Computed values

YAlO3 [Pnma], (100) surface, 8.0 Å film by revPBE => calculated band gap 3.6 eV
GeSb2S2Te2 [R3m] by HSE03 => calculated smallest direct gap 1.063 eV
NaLiTaNbO6 [C2] by LDA => calculated band gap 3.7 eV
CaAl2Si2(11-20) surface [P-3m1], 8.3 Å slab by LDA (remark: doubtful: it includes the strain energy of another functional's geometry) => surface energy 1.1 J/m2
TaTi3Si4 [Pmmm], Nb_Ta, 1 in every 4 substituted by PBEsol => density of states within about 0.4 eV of the Fermi level 0.589 states/eV per atom
SrSnP, film, in (100) orientation,, thickness ≈ 9 Å, indices referred to the ordered cell, Bi substituted for the outermost Sn by PBE => work function 3.6 eV
smithsonite (zinc(II) carbonate) by LDA => calculated widest gap near the Fermi level 3.579 eV, calculated gap between filled and empty levels 3.579 eV
rutile vanadium(IV) oxide(001) surface, 7.0 Å slab by PBE+D2 (remark: doubtful: it includes the strain energy of another functional's geometry) => surface energy 1.5 J/m2
ordered CuSe0.5Te0.5 [Pmm2], isolated sheet, 2 monolayers by LDA (remark: doubtful) => work function 5.4 eV
HfNF [F-43m] by PBEsol => calculated band gap 3.9 eV
zinc-blende ZnS by PBE (remark: doubtful: it includes the strain energy of another functional's geometry) => energy of formation -0.8 eV/atom; vs expt.: formation enthalpy = -206 kJ/mol, or -1.07 eV/atom (298 K, thermochemical tables)
ordered PbCl0.5I1.5 [P3m1], neutral H_i, pure-element reservoirs, 36-atom supercell by PET-OMat-S+D3(BJ) (machine-learned potential) => defect formation energy 1.5 eV
C54 titanium disilicide(001) surface, 10.6 Å slab by PBEsol => work function 3.8 eV; vs expt.: TiSi2 (Fddd): work function = 3.95 eV
WMoGe2Si2 [P4mm], (110) surface, 4.6 Å film by r²SCAN (remark: doubtful: it includes the strain energy of another functional's geometry) => surface energy 2.0 J/m2
3C-carborundum(110) surface [F-43m], 12.3-Å-thick slab passivated with hydrogen by r2SCAN+D4 => ionization energy 5.3 eV
CoAl, (110) film, about 10 Å thick, with Pt for the outermost Al by PBEsol => density of states within about 0.2 eV of the Fermi level 0.978 states/eV per atom, spin polarisation near the Fermi level -46.15 %, largest spin moment on one atom 1.368 μB
ZrSnSe3S, sheet by RPBE (remark: doubtful: it includes the strain energy of another functional's geometry) => energy of mixing from ZrSnS4 and ZrSnSe4 as such sheets -5.843 meV/atom
MnSiSb2(11-20) surface [P3m1], 6.0 Å slab by PBEsol => net moment 0.9 μB/atom
ordered Ga0.125Al0.875(11-20) surface [R-3m], 5.5 Å slab by LDA => surface energy 1.0 J/m2
HfSi5C6 [Pm], N_C (site 2 of 6), 1 in every 12 substituted by PBE => substitution energy -0.4 eV
ordered Mg0.5Zn0.5Cl2 [C2/m], isolated sheet, 2 monolayers by HSE06@PBE => electron affinity 3.0 eV
ZnSiN2 (zinc silicon nitride) [R3m], Ga_Si, 1 in every 7 substituted by SCAN (remark: doubtful: it includes the strain energy of another functional's geometry) => substitution energy 1.0 eV
ordered Mg0.5Zn0.5O [Pmc21], Ag_Zn, 1 in every 8 substituted by r²SCAN => net spin moment of the cell 1 μB, largest spin moment on one atom 0.327 μB
ZrPtGe2 [Pmn21], (010) surface, 12.4 Å film by PET-MAD-S 1.6 (machine-learned potential) => surface energy 1.2 J/m2
half-Heusler ScPdSb(110) surface, 6.7 Å slab by BLYP (remark: doubtful: it includes the strain energy of another functional's geometry) => surface energy 0.8 J/m2
GaInAsSb [R3m], neutral Ga_i, pure-element reservoirs, 28-atom supercell by MACE-MPA-0 (machine-learned potential) => defect formation energy 1.3 eV
ordered Sn0.5Si0.5O2 [P21/c] by PBE => calculated band gap 1.8 eV
ordered Sn0.375Si0.125Ge0.5 [P-43m] by PBE => density of states within about 0.4 eV of the Fermi level 0.070 states/eV per atom, energy of mixing from SiGe and SnGe in the F-43m structure 32.48 meV/atom
Ru3Co(100) surface [Imm2], 5.3 Å slab by PBE (remark: doubtful: it includes the strain energy of another functional's geometry) => surface energy 3.2 J/m2
Ga4As3P [P-43m] by r²SCAN => volume 22 Å³/atom
In (indium metal) [I4/mmm] by PBEsol (remark: doubtful: the k-mesh, or the interpolation on it, may be too coarse) => lattice constant a 3.451 Å, lattice constant c 4.284 Å, mean distance to the nearest neighbour 3.247 Å; vs expt.: a = 3.252, c = 4.946 Å (tetragonal, 299 K)
In2PAs [R3m], (11-20) surface, 8.5 Å film by PBEsol => ionization energy 5.1 eV